* Mo1 S2 Se2 W1 in P-3m1, uniaxial ε_[1-100] = +1%, ε⊥ = 0: GGA-PBEsol computed direct band gap 1.289 eV [experiment: Mo1 S2 Se2 W1 (alloy, P63/mmc): optical gap 1.74 eV (nanostructure, UV-Vis absorbance)]
* moschelite (mercury(I) iodide), uniaxially strained by +1.5% along [100]: HSE06@PBE computed direct band gap 2.603 eV
* Cu2 Ge1 O2 in C2/c: PBE0 computed direct band gap 3.338 eV
* F1 Na2 Te2 Y1 in Cmmm: GW (G0W0 from PBE) computed direct band gap 2.324 eV